{"formula": "wurtzite MgO", "sg": "P6₃mc", "expt.": "MgO (magnesia, Fm-3m): band gap 7.8 eV", "xc": "GW (G₀W₀@PBE)", "calculated bandgap [eV]": 5.56}
{"formula": "Ni₂AgSn", "sg": "Fm3̄m", "case": "+3.6% biaxial strain parallel to (110), zero out-of-plane strain", "xc": "PBEsol", "calculated bandgap [eV]": 0.00}
{"formula": "Se", "sg": "Pm-3m", "expt.": "Se (P3121): band gap 1.89 eV (300 K)", "xc": "LDA+SOC", "calculated bandgap [eV]": 0.00}
{"formula": "rock-salt RbH", "sg": "Fm-3m", "case": "-3% biaxial strain in the (001) plane, other dimensions held", "expt.": "unstrained RbH (Fm-3m): optical gap 4.91 eV (at an unstated temperature, by optical transmission)", "xc": "HSE06", "calculated bandgap [eV]": 3.88}